Computed values

At the r²SCAN level, Ba4Ag4In16H [Pmm2] (nonmagnetic calculation) shows a volume of 26.4 Å³ per atom.
At the GGA-PBEsol level, Ca3Y2Hf7Al2Te5 [I4/mmm] shows a volume of 24.6 Å³ per atom.
According to r²SCAN, Na6Ba3Zr26N39 [P3] has a volume of 14.5 Å³ per atom.
According to r²SCAN, RuSi2O6 [P42/mnm] has a volume of 8.7 Å³ per atom.
At the r²SCAN level, SrCu2ThS4 [P2/m] shows a volume of 23.6 Å³ per atom.
According to r²SCAN, V2W4O17 [C2/m] has a volume of 13.4 Å³ per atom.
At the r²SCAN level, Sc4Hf3O12 [P-1] shows a volume of 11.8 Å³ per atom.
At the r2SCAN+rVV10 level, In3GaN4 [Pmn21] shows a volume of 14.3 Å³ per atom.
According to r2SCAN+U, KMn2(PO4)3 [R-3] has a volume of 11.7 Å³ per atom.
According to r²SCAN, Ba2EuZn2 [Cmcm] has a volume of 37.5 Å³ per atom.
At the r2SCAN+rVV10 level, In4ZrSe2S6 [R3m] shows a volume of 24.2 Å³ per atom.
At the r2SCAN0 level, BaPd7ClF15 [Pm] shows a volume of 15.2 Å³ per atom.
As measured, BiOCl (P4/nmm) has a volume of 18.49 Å³/atom (293 K, diffraction). According to r2SCAN+D4, matlockite-type bismuth oxychloride has a volume of 18.7 Å³ per atom.
Measurements on Bi2O3 (P-421c) find a volume of 16.91 Å³/atom (diffraction). According to r²SCAN, Bi2O3 [P21212] has a volume of 18.1 Å³ per atom.
According to r²SCAN, LiNi16Ge15 [Pm] has a volume of 13.2 Å³ per atom.
According to r²SCAN, HfNiH3 [Cmcm] has a volume of 7.6 Å³ per atom.